compound  space group  system  functional  volume [Å³ per atom]  experiment
B2 IrAl  Pm-3m  -  CHGNet 0.3.0 (machine-learned potential)  13.7  -
tantalum dioxyfluoride  P4/mmm  -1.5% uniaxial strain parallel to [110]  PBEsol  15.1  -
TiNbGe2Si2  F222  -2% uniaxial strain parallel to [010]  PBEsol  14.6  -
copper  -  -  PBEsol  11.2  volume 11.81 Å³/atom (diffraction)
MgSiO3  Pbcn  -4.5% biaxial strain in the (010) plane  LDA  10.0  unstrained MgSiO3 (Pbcn): volume 11.19 Å³/atom (diffraction)
Hf4CN3  Pm-3m  -  SevenNet-l3i5 (machine-learned potential)  11.9  -
NbSnS2Se2  P3m1  -  PBE+D3(BJ)  21.8  -
ScGa3Al2N6  P3m1  at a pressure of 4 GPa  PBE  11.6  -
Ga3Sb2As  P3m1  -  r2SCAN  26.9  -
InAlAsP  Pmm2  -1% uniaxial strain parallel to [100]  PBEsol  24.3  -
Cd2SeS  P-4m2  +0.75% biaxial strain parallel to (001)  SevenNet-0 (machine-learned potential)  28.2  -
cubic Laves phase ScIr2  -  -  PBE  16.9  volume 16.53 Å³/atom (diffraction)